| crystal | space group | system | method | remark | result | experimental value |
|---|---|---|---|---|---|---|
| Br1 Cs2 I3 Sn1 | Immm, orthorhombic | (100) face, 11.5 Å film | HSE | doubtful: the k-mesh, or the interpolation on it, may be too coarse | E_surf 0.05 J m-2 | - |
| Al1 Fe2 Si1 | P4/mmm, tetragonal | (110) face, 3.9 Å film | DFT-LDA | - | density of states N(E) averaged over approximately EF ± 0.2 eV 0.945 states/eV per atom; maximum local spin moment 1.710 Bohr magnetons | - |
| Au3 Zn1 | P-6m2, hexagonal | Cd-for-Zn substitution, 1 in 9 | PET-OMAD-S (machine-learned potential) | - | substitution energy E_sub 0.32 eV | - |
| K1 Na2 Sb1 | - | (110) thin film, about 8 Å thick, with Li for the outermost Na | GGA-PBEsol | - | valence band maximum below the vacuum level 3.44 eV | - |
| S8 Ti3 V1 | Immm, orthorhombic | - | HSE | - | magnetic moment per atom 0.08 μB/atom | - |
| BaCuAs | I41md | (100) surface, 4.4 Å film | optPBE-vdW | - | E_vac − E_CBM 2.17 eV | - |
| Ba1 Sr1 | P6_3/mmc, hexagonal | K-for-Ba substitution, 1 in 18 | GGA-PBEsol | - | density of states N(E) averaged over approximately EF ± 0.4 eV 1.490 states/eV per atom | - |
| Nb2 Se3 Te1 | P-6m2, hexagonal | neutral missing Te atom, 36-atom cell | r2SCAN+D3(BJ) | - | density of states N(E) averaged over approximately EF ± 0.4 eV 0.667 states/eV per atom | - |
| Ti4N | Pm-3m | F substituting for N, 12.5% F | optPBE-vdW | - | density of states N(E) averaged over approximately EF ± 0.4 eV 1.016 states/eV per atom | - |
| Au2In3 | P63/mmc | - | PET-OMAD-S (machine-learned potential) | - | heat of formation -0.22 eV atom⁻¹ | - |
| Ni1 Si2 Ta2 | C2/m, monoclinic | (001) face, 8.0 Å film | r²SCAN | - | E_surf 2.55 J m-2 | - |
| As1 Rh2 Sb1 | P2_1/c, monoclinic | (001) face, 5.8 Å film | r²SCAN | - | E_surf 1.51 J m-2 | - |
| Al1 Ga3 Li8 Rh4 | P-43m, cubic | - | GGA-PBEsol | - | cell volume per atom 13.2 Å³/atom | - |
| As3 Ga2 In1 | C222_1, orthorhombic | Si-for-Ga substitution (site 1 of 2), 1 in 8 | r²SCAN | - | lattice constant a 5.864 Å; lattice constant b 17.23 Å; unit cell dimension c 5.849 Å; ⟨dNN⟩ (dopant site, 4-fold coordination) 2.424 Å; relative change in mean atomic volume 0.371 % | - |
| Mo1 P4 Ti4 W1 | P4/m, tetragonal | - | MS2 | doubtful: it includes the strain energy of another functional's geometry | mixing energy relative to Ti2WP2 and Ti2MoP2 in the P4/mbm structure -0.635 meV atom⁻¹ | - |
| Au2 In3 Pt1 Sc3 | P31m, trigonal | Cu-for-Au substitution, 1 in 6 | HSE | - | density of states N(E) averaged over approximately EF ± 0.4 eV 0.324 states/eV per atom | - |
| Bi2 Se2 Te1 | R3m, rhombohedral | - | GW (G₀W₀@PBEsol) | - | computed direct gap Eg,dir 0.634 eV | Bi2 Se2 Te1 (alloy, R-3m): band gap 0.25 eV (ARPES at 10-80 K) |
| As2 La3 P1 | Immm, orthorhombic | - | HSE | doubtful: the gap is so narrow that the bands may be crossed or inverted | computed direct gap Eg,dir 0.527 eV | - |
| As6 Ga6 In1 Sb1 | Cm, monoclinic | neutral missing Ga atom (site 3 of 6), 42-atom cell, from the pure elements | HSE | doubtful: it includes the strain energy of another functional's geometry | formation energy 4.18 eV | - |
| Au1 Ni1 Sb1 | F-43m, cubic | Ag-for-Au substitution, 1 in 8 | GGA-PBEsol | - | substitution energy E_sub 0.14 eV | - |
| Al1 Mg2 Na1 S4 | I-42m, tetragonal | (100) face, 12.0 Å film | HSE | - | E_surf 0.75 J m-2 | - |
| Ag1 Mg2 Y1 | Imm2, orthorhombic | - | SevenNet-0 (machine-learned potential) | - | isotropic shear modulus μ (Hill approximation) 12.24 GPa; VRH Young's modulus 33.84 GPa; elastic stiffness constant C11 68.72 GPa; elastic stiffness constant C12 30.53 GPa; elastic stiffness constant C13 44.14 GPa; elastic stiffness constant C33 56.51 GPa | - |
| Pb1 S2 Sn1 | P-1, triclinic | Sb-for-Sn substitution, 1 in 8 | HSE | doubtful: it includes the strain energy of another functional's geometry | substitution energy E_sub 0.97 eV | - |
| Ag1 Mg1 Sr2 | P4/mmm, tetragonal | (110) face, 11.1 Å film | HSE03+SOC | doubtful | density of states N(E) averaged over approximately EF ± 0.2 eV 0.700 states/eV per atom | - |